Calculated properties

According to PET-OMat-S (machine-learned potential), Nb2W4IrPt (Pm, no. 6) has a formation enthalpy of -0.13 eV atom⁻¹.

At the GGA-PBE level, PdRh (P4/mmm, no. 123) (superlattice period 1 + 1) shows a density ρ of 11.86 g/cm^3, a mean NN distance of 2.744 Å, a length of lattice vector a of 2.752 Å, a unit-cell parameter c of 3.869 Å, a mean Pd–neighbor distance (12 nearest neighbors) of 2.747 Å and a mean Rh–neighbor distance (12 nearest neighbors) of 2.747 Å.

At the PET-OMAD-S (machine-learned potential) level, TaNbSi2C4 (P3m1) (2 + 2 superlattice) shows a volume of 12.2 A^3/atom.

At the r2SCAN+rVV10 level, ZrTiSe2S2 (P-3m1, no. 164) (superlattice period 2 + 2) shows a density of states within about 0.4 eV of the Fermi energy of 0.139 states/eV per atom.

At the GGA-PBEsol level, PdSnTe2 (P21/m, no. 11) shows a formation enthalpy of -0.24 eV atom⁻¹.

According to GGA-PBEsol, Nb2TiVSi4 (Pmm2, no. 25) has a formation enthalpy of -0.44 eV atom⁻¹.

According to LDA, FeCoPd2B4 (Pm, no. 6) has a density ρ of 8.884 g/cm^3, a mean NN distance of 1.960 Å, a length of lattice vector a of 3.949 Å, a lattice parameter b of 3.031 Å, a unit-cell parameter c of 5.792 Å and a cell angle beta (conventional cell) of 90.20 °.

At the GGA-PBE level, CsNaS (P4/nmm) shows a density ρ of 3.345 g/cm^3, a mean NN distance of 3.125 Å, a length of lattice vector a of 4.838 Å, a unit-cell parameter c of 7.975 Å and a mean S–neighbor distance (4 nearest neighbors) of 2.869 Å. In the lab, CsNaS (P4/nmm) shows a = 4.821, c = 7.856 Å (diffraction).